* Ba₂NiF₆ (I4/mmm, tetragonal): mBEEF magnetic moment 0.22 μB per atom
* Mg6SnSiNF (F-43m), -2.4% uniaxial strain along [111]: vdW-DF3-opt1 energy relative to the unstrained cell 3.258 meV/atom, uniaxial stress, positive in tension -2.672 GPa
* Mg₅Au₃ (Cmmm, orthorhombic): DFT-LDA density of states within about 0.2 eV of the Fermi level 0.287 states/eV per atom
* Pb₃SeO₆ (R3̄, rhombohedral): GGA-PBEsol calculated band gap 1.20 eV
* Zr₂CrWTa₄C₈ (P1̄, triclinic): GGA-PBEsol density of states within about 0.4 eV of the Fermi level 0.350 states/eV per atom, spin polarisation near the Fermi level 1.67 %, largest spin moment on one atom 1.750 μB
* TiNbSn₂As₂ (P4mm, tetragonal), (001) in-plane biaxial strain of +4.5%, no out-of-plane cell relaxation: PET-MAD-S 1.6 (machine-learned potential) energy relative to the unstrained cell 66.23 meV/atom, mean in-plane stress, positive in tension 10.25 GPa
* ScAgZrSe₄ (Imma, orthorhombic): SCAN+rVV10 electron effective mass 0.25 electron masses
* MgHCl (P6₃/mmc, hexagonal), under biaxial strain of +2.25% in the (112̄0) plane: DFT-LDA hole mass (harmonic mean over directions) 0.725 m_e
* CoCu₂Al₂ (Imm2, orthorhombic): mBEEF density of states within about 0.2 eV of the Fermi level 0.393 states/eV per atom
* V₅W₃Pd₄ (I4mm, tetragonal), I4mm configuration, 33% heteroatomic pairs: AM05 (remark: doubtful: it includes the strain energy of another functional's geometry) energy relative to the I4mm order with 50% unlike pairs -29.35 meV/atom
* C₃Cl₃BrN₂S₃ (P2₁/m, monoclinic): r2SCAN+D3(BJ) volume 21.4 Å³ per atom
* WAlO₄ (C2/m, monoclinic), under biaxial strain of +2.4% in the (001) plane: DFT-LDA calculated smallest direct gap 1.094 eV
* TaMoRu₂Ni₂Si₆ (Cm, monoclinic), +3% [001] uniaxial strain: PET-OMAD-S (machine-learned potential) energy relative to the unstrained cell 4.406 meV/atom, uniaxial stress, positive in tension 3.222 GPa
* CaPdAg (Imma, orthorhombic): r²SCAN (remark: doubtful: it includes the strain energy of another functional's geometry) formation energy -0.50 eV per atom
* Na₂AuCoO₄ (Pm, monoclinic): HSE calculated band gap 3.57 eV
* CsRbBrI (P4/mmm), -3% uniaxial strain along [100]: optB88-vdW lowest optical phonon at the zone centre (negative if imaginary) 26.32 cm⁻¹
* AgCu (P4/mmm, tetragonal): OFR2 volume 14.1 Å³ per atom
* Li₄Si₂S₅O (Cm, monoclinic): GGA-PBEsol (remark: doubtful) mean electronic relative permittivity 4.410, long-wavelength refractive index (mean over directions) 2.100
* MnAl₂TiO₆ (R3, rhombohedral): GGA-PBEsol (remark: not the ground state) volume 9.4 Å³ per atom
* Nb₈Ni₃Au (C2/m, monoclinic): r²SCAN density 9.680 g/cm³, mean distance to the nearest neighbour 2.674 Å, lattice constant a 8.450 Å, lattice constant b 7.098 Å, lattice constant c 6.724 Å, β of the conventional cell 108.3 °
* Ni (Fm-3m), +0.75% uniaxial strain along [111]: r²SCAN lattice constant a 3.483 Å, density 9.230 g/cm³, mean distance to the nearest neighbour 2.455 Å, shortest distance from Ni to its first shell of neighbours 2.455 Å, longest distance from Ni to its first shell of neighbours 2.470 Å, mean transverse strain -0.169 %; vs measured: unstrained Ni (Fm-3m): a = 3.52 Å, density = 8.8 g/cm³
* Sc₄PdNi₃ (R3̄m, rhombohedral): GGA-PBEsol volume 15.8 Å³ per atom
* Ta₇Mo (P4/mmm, tetragonal), (001) in-plane biaxial strain of +2%, no out-of-plane cell relaxation: r²SCAN (remark: doubtful) energy relative to the unstrained cell 19.10 meV/atom
* LaScO3 (P2/c): GGA-PBEsol (remark: without LO-TO splitting) highest zone-center phonon 602 cm⁻¹
* AgGaS2 (P3m1), +1.5% uniaxial strain along [11-20]: r²SCAN calculated band gap 1.11 eV; vs measured: unstrained AgGaS2 (chalcopyrite, I-42d): band gap = 2.7 eV (298 K)
* SrTaNO₂ (Pmc2₁, orthorhombic): LC-ωPBE calculated band gap 7.32 eV; vs measured: SrTaNO2 (tetragonal perovskite, I4/mcm): band gap = 2.1 eV (powder, diffuse reflectance)
* ordered LaTa₀.₅Nb₀.₅O₄ (C2, monoclinic): GGA-PBEsol formation energy -3.30 eV per atom
* ScCuGa₂ (Cmcm, orthorhombic): GGA-PBEsol formation energy -0.52 eV per atom
* Zr₂Ti₄TaMoGe₄ (I4mm, tetragonal): r²SCAN formation energy -0.58 eV per atom
* Au₈Ag (I4/mmm, tetragonal): MGGAC density of states within about 0.2 eV of the Fermi level 0.249 states/eV per atom
* C₃H₅NO₂ (P1̄, triclinic): r2SCAN+D3(BJ) (remark: without LO-TO splitting) highest zone-center phonon 3323 cm⁻¹
* ordered Ag₄Al₁.₅Ga₁.₅ (Pm, monoclinic), Pm configuration, 58% heteroatomic pairs: BLYP (remark: doubtful: it includes the strain energy of another functional's geometry) energy relative to the Pm order with 67% unlike pairs -0.724 meV/atom